Simulation summary

Cd2Zn3SeTe4 (space group Imm2) by Stillinger-Weber (force field) => minimum optical phonon frequency ω_min at the Γ point (imaginary modes negative) 43.81 1/cm
B2 RuTi (space group Pm-3m) by GGA-PBEsol => crystallographic density Dx 8.758 g/cm^3, average distance from each atom to its closest neighbor 2.637 Å, lattice constant a 3.045 Å, average nearest-neighbor distance at the 8-coordinate Ti site 2.637 Å [lab value: a = 3.067 Å (B2)]
Zr5CN4 (space group C2/m), +2% isotropic strain within the (100) plane by GGA-PBEsol => volume 12.3 Å³/atom
Li6SbBi (space group R-3m), +0.5% biaxial strain in the (0001) plane by SCAN => volume 18.1 Å³/atom
Pb5SnSe6 (space group P2/m), +1.6% biaxial strain in the (010) plane, other dimensions held by GFN1-xTB (tight binding) => E_strained − E_unstrained 8.991 meV per atom, direction-averaged in-plane stress σip (positive for tension) 3.439 GPa
GaB12C2 (space group R-3m) by rSCAN => density of states N(E) averaged over approximately EF ± 0.4 eV 0.123 states/eV per atom
Al3B4N7 (space group Cm), at 4 GPa by r²SCAN+rVV10 => electron band mass 0.55 m₀
Mo3Si3C5 (space group Cm) by r²SCAN+rVV10 => density of states N(E) averaged over approximately EF ± 0.4 eV 0.296 states/eV per atom
GeSe, sheet, -0.8% uniaxial strain in its plane, at right angles to a shortest lattice vector by HSE06@PBE (remark: doubtful) => E_vac − E_CBM 3.58 eV
Cu2OSe (space group P-4m2), -1.6% biaxial strain in the (001) plane by GGA-PBE => lattice constant a 3.200 Å, c 5.968 Å, crystallographic density Dx 6.033 g/cm^3, average distance from each atom to its closest neighbor 2.096 Å, d_min(Cu–first shell) 1.993 Å, distance from copper to the furthest atom in its first coordination sphere 1.993 Å
YNbO4 (space group Cmmm), external pressure of 4.5 GPa by GGA-PBEsol => volume 12.8 Å³/atom [lab value: YNbO4 (C2/c) at ambient pressure: volume 12.22 Å³/atom (diffraction)]
In2AlP2Sb (space group Imm2), [001] axis strained uniaxially by +2% by PBE0@PBE => calculated Eg^dir 1.507 eV
Pb2SeS, sheet by rev-vdW-DF2 => VBM depth below vacuum 4.42 eV
HfVO4 (space group P-421m), -1% isotropic strain within the (001) plane by MACE-MPA-0 (machine-learned potential) => E_strained − E_unstrained 2.334 meV per atom, direction-averaged in-plane stress σip (positive for tension) -3.255 GPa
hcp Nb (space group P63/mmc) by ADP (force field) (remark: doubtful: it relaxed to a cell whose proportions differ from the given one's by over 8%) => structural energy difference ΔE relative to the bcc phase 183.6 meV per atom
V13Cu3 (space group P4/mmm) by LDA => density of states N(E) averaged over approximately EF ± 0.4 eV 1.233 states/eV per atom
RuIrO4 (space group Cmmm), -1.5% isotropic strain within the (100) plane by vdW-DF2 => calculated band gap 0.00 eV
RuSe2 (space group P-3m1) by LDA => incompressibility 80 GPa
NbP (space group P63/mmc) by GGA-PBEsol (remark: without LO-TO splitting) => highest optical phonon frequency at Γ 419 1/cm [lab value: NbP (non-centrosymmetric body-centred tetragonal (NbAs type), I41md): highest zone-centre phonon 389.2 cm⁻¹ (single crystal, 300 K, polarized micro-Raman)]
In2PbP2 (space group Cmcm), [100] axis strained uniaxially by +1.6% by GGA-PBEsol => lattice constant a 3.277 Å, cell length b 13.35 Å, c 11.21 Å, crystallographic density Dx 6.758 g/cm^3, average distance from each atom to its closest neighbor 2.577 Å, d_min(In–first shell) 2.634 Å
MnFe2Co (space group P2/m), -1% isotropic strain within the (001) plane by GGA-PBE => volume 11.2 Å³/atom
CdTe by PET-OMAD-S+D3(BJ) (machine-learned potential) => volume 33.0 Å³/atom [lab value: volume 34.01 Å³/atom (diffraction)]
CuGaSTe (space group R3m) by GGA-PBEsol => crystallographic density Dx 5.459 g/cm^3, average distance from each atom to its closest neighbor 2.344 Å, lattice constant a 3.969 Å, c 19.59 Å, average nearest-neighbor distance at the 3-coordinate Cu site 2.317 Å
Cs5RbI6 (space group P2/m) by GGA-PBE => minimum optical phonon frequency ω_min at the Γ point (imaginary modes negative) 22.18 1/cm